Simulation summary

When AgBiO2 (P4mm) is calculated with HSEsol, the calculated smallest direct gap is 1.441 eV. When a sheet of CoCrCl6 (+4% uniaxial strain along a shortest lattice vector, other dimensions held) is calculated with LDA, the electron affinity is 5.53 eV. We ran PBEsol on Na2S (P63/mmc) and found that its calculated band gap is 1.68 eV. We ran PBE+D3(BJ) on hexagonal ZnSe and found that its volume is 22.8 Å³/atom. In the lab, it shows a volume of 22.39 Å³/atom (diffraction). We ran r2SCAN on Nb2WTiO8 (Pm) (+1.6% biaxial strain in the (001) plane, other dimensions held) and found that its calculated band gap is 0.00 eV. We ran AM05 on Y2Sc2InN5 (R3m) (-1.5% biaxial strain in the (11-20) plane) and found that its volume is 12.5 Å³/atom. When Pb2SiSe4 (P2_1/c) (+2% uniaxial strain along [001]) is calculated with PBE, the energy relative to the unstrained cell is 0.587 meV/atom and the uniaxial stress, positive in tension is 0.329 GPa. When Si (Ia-3) is calculated with GFN1-xTB (tight binding), the transverse speed of sound in a polycrystal is 4.297 km/s and the elastic Debye temperature is 521.8 K. When it is measured, the Debye temperature is 517 K (polycrystal, calorimetric, low-temperature heat capacity). When Si (diamond, Fd-3m) is measured, the transverse speed of sound is 5845 m/s (298 K). When RuCo2NiSi8 (C2/m) is calculated with PBEsol, the volume is 13.1 Å³/atom. We ran r²SCAN+rVV10 on MgTi2O5 (Cmc2_1) (remark: doubtful: it includes the strain energy of another functional's geometry) and found that its energy relative to the Cmcm structure is 21.25 meV/atom. We ran r²SCAN+rVV10 on Ti3S2Se2Te2 (C2/m) (remark: doubtful: it includes the strain energy of another functional's geometry) and found that its formation energy is -1.23 eV/atom. When ordered Si1.5Ge0.5C (Cmc2_1) is calculated with PET-MAD-S 1.6 (machine-learned potential) (remark: without LO-TO splitting), the highest zone-center phonon frequency is 808 cm-1. We ran PBE on Fe6Co5Ni (Cmmm) (-1% biaxial strain in the (100) plane) and found that its lattice constant a is 5.756 Å, its lattice constant b is 16.79 Å, its lattice constant c is 2.835 Å, its density is 8.345 g/cm³, its mean distance to the nearest neighbour is 2.452 Å and its shortest distance from Ni to its first shell of neighbours is 2.470 Å. When rutile TaO2 (P42/mnm) is calculated with PBEsol, the density of states within about 0.2 eV of the Fermi level is 0.414 states/eV per atom. When Cs2S (Fm-3m) is calculated with PBE, the lowest optical phonon at the zone centre (negative if imaginary) is 59.46 cm⁻¹ and the mean electronic relative permittivity is 3.462. When ordered W0.5Mo0.5S1.5Se0.5 (R3m) is calculated with GFN1-xTB (tight binding), the calculated band gap is 0.61 eV. When Al3P2As (P3m1) (-1% uniaxial strain along [0001]) is calculated with SevenNet-l3i5+D3(BJ) (machine-learned potential), the energy relative to the unstrained cell is 0.859 meV/atom and the uniaxial stress, positive in tension is -1.313 GPa. When WS2 (P63/mmc) (-1% biaxial strain in the (0001) plane) is calculated with r2SCAN, the calculated smallest direct gap is 2.065 eV. As measured, WS2 (P63/mmc) has a smallest direct gap of 1.97 eV (roughly, as the A exciton's energy, at an unstated temperature, by spectroscopic ellipsometry, on exfoliated multilayer flakes). When In3PSb2 (I4/mmm) (-0.8% uniaxial strain along [100]) is calculated with SevenNet-0 (machine-learned potential), the energy relative to the unstrained cell is -0.378 meV/atom and the uniaxial stress, positive in tension is -0.080 GPa. We ran PBEsol on Ti3IrSi4 (Pm) and found that its density of states within about 0.2 eV of the Fermi level is 0.563 states/eV per atom. We ran r2SCAN on Hg3Cd3STe5 (Pmmm) (at 1.5 GPa) and found that its longest distance from Cd to its first shell of neighbours is 3.102 Å and its change in volume is -2.490 %. We ran revTPSS on FeMn2CSn (P4/mmm) and found that its density of states within about 0.2 eV of the Fermi level is 0.807 states/eV per atom, its spin polarisation near the Fermi level is -0.25 % and its largest spin moment on one atom is 1.312 μB. We ran PBEsol on Zn3SeTe2 (P-3m1) and found that its density is 6.918 g/cm³, its mean distance to the nearest neighbour is 2.737 Å, its lattice constant a is 3.886 Å, its lattice constant c is 9.732 Å and its mean distance from the Zn site to its 6 nearest neighbours is 2.770 Å. We ran PET-OMAD-S+D3(BJ) (machine-learned potential) on rhombohedral Bi2Se3 (R-3m) and found that its shear modulus (Hill average) is 23.43 GPa, its Young's modulus (Hill average) is 60.52 GPa, its elastic constant C11 is 81.13 GPa, its elastic constant C12 is 27.22 GPa, its elastic constant C13 is 38.30 GPa and its elastic constant C33 is 65.76 GPa. Experiment gives Bi2Se3 (R-3m) a Young's modulus of 70 GPa (film, on c-plane sapphire, approximate, Berkovich nanoindentation). We ran GLLB-SC on KScHf2O6 (Amm2) (at 10 GPa) and found that its hole mass (harmonic mean over directions) is 1.743 m_e. When ordered Ta0.6Nb0.4Ru (P4/mmm) (-3% biaxial strain in the (110) plane) is calculated with PBEsol, the calculated band gap is 0.00 eV. We ran SevenNet-l3i5 (machine-learned potential) on LaCo2C2 (I4/mmm) (remark: without LO-TO splitting) and found that its highest zone-center phonon frequency is 524 cm-1. We ran PBEsol on Co3Ge2Se2 (R-3m) (+2.4% uniaxial strain along [0001]) and found that its volume is 14.4 Å³/atom. When SmTe (Fm-3m) is calculated with PET-OMat-S (machine-learned potential), the volume is 31.0 Å³/atom. When alpha-GeTe is calculated with LDA, the calculated smallest direct gap is 0.486 eV. When Cd6HgTe7 (R3m) (+3% uniaxial strain along [0001]) is calculated with PBE, the mean transverse strain is -0.795 %. We ran LDA on CrRuCl3Br3 (R3) (remark: doubtful: it includes the strain energy of another functional's geometry) and found that its formation energy is -0.88 eV/atom.